Computed values

According to DFT (r2SCAN), MgSc2SiO6 [R3] has an electron effective mass of 2.55 mₑ.
In the lab, unstrained MgSe (zinc blende, F-43m) shows a band gap of 4.05 eV (300 K). According to WC, zinc-blende MgSe [F-43m] (+2.25% biaxial strain in the (111) plane) has a calculated minimum vertical band gap of 2.223 eV.
At the DFT (PBEsol) level, ordered Zn0.2Cd0.8Se [I-4] shows a lowest optical phonon frequency at Γ (imaginary shown as negative) of 48.77 cm-1.
At the PBEsol+U level, LiAg3TiSeS3 [R3m] shows an electron effective mass of 0.88 mₑ.
According to hybrid DFT (HSE06), In6Si5 [R-3c] has a calculated energy gap of 0.45 eV.
According to HISS, HfMnAu4 [C2/m] has a net spin moment of 0.78 μB/atom.
At the DFT (PBEsol) level, Be2Zn5S4Se3 [R3m] shows a c13 of 43.66 GPa, a c33 of 156.3 GPa, a c44 of 30.01 GPa, a VRH Poisson's ratio of 0.298, a vL (polycrystal) of 5.270 km s⁻¹ and a polycrystalline transverse sound velocity of 2.828 km s⁻¹.
Experiment gives YIn3 (Pm-3m) a volume of 24.33 Å³/atom (diffraction). At the DFT (r2SCAN) level, YIn3 [I4/mmm] shows a mean atomic volume of 25.0 Å3/atom.
According to hybrid DFT (HSE06), hexagonal InFeO3 (external pressure of 9 GPa) (remark: not the ground state) has a calculated energy gap of 1.88 eV.
In the lab, Si (Fd-3m) shows a volume of 20.02 Å³/atom (300 K, diffraction). At the DFT (LDA) level, hexagonal diamond silicon [P6_3/mmc] shows a mean atomic volume of 19.6 Å3/atom.
At the DFT (LDA) level, γ-gallium(II) selenide [R3m] (remark: doubtful: it includes the strain energy of another functional's geometry) shows a relative total energy (P63/mmc phase taken as zero) of -0.49 meV per atom.
At the optPBE-vdW level, nickel carbodiimide [P-6m2] shows a highest spin moment of any atom of 1.247 Bohr magnetons.
According to PBEsol+D3, Na3Ag3Sb2 [R-3m] has a calculated energy gap of 0.27 eV.
At the DFT (r2SCAN) level, PoAlGaTe4 [I-4] shows an ε(0) of 16.8.
At the r2SCAN+D3(BJ)-ATM level, FrK3I4 [Cmmm] shows a mean atomic volume of 48.0 Å3/atom.
According to AM05, ordered WAl0.5Ga0.5S4 [Cm] has a mean atomic volume of 18.1 Å3/atom.
At the DFT (r2SCAN) level, Ba2SeH2 [I4/mmm] shows an electron effective mass of 0.50 mₑ.
At the DFT (r2SCAN) level, ordered Na0.5Li0.5InTe2 [I-4] shows a mean atomic volume of 36.1 Å3/atom.
According to DFT (PBEsol), indium disilicate [C2/m] (uniaxial strain ε = -1.6% along [010]) has a calculated energy gap of 2.94 eV.
At the MS2 level, InAl2PAs2 [I-4m2] (external pressure of 2 GPa) shows a mean atomic volume of 23.0 Å3/atom.
According to TM, MoSnS2Te2 [C2] (remark: doubtful) has an electron effective mass of 0.54 mₑ.
At the r2SCAN+rVV10 level, Sc3Pd2Ag [P4/mmm] shows a D(E) averaged from about 0.2 eV below to about 0.2 eV above EF of 0.655 states/eV per atom.
At the DFT (r2SCAN) level, Cd4SbAsCl2 [I-4] shows a lowest optical phonon frequency at Γ (imaginary shown as negative) of 27.10 cm-1.
At the TM level, In2As [P6_3/mmc] (remark: doubtful) shows a D(E) averaged from about 0.2 eV below to about 0.2 eV above EF of 0.325 states/eV per atom.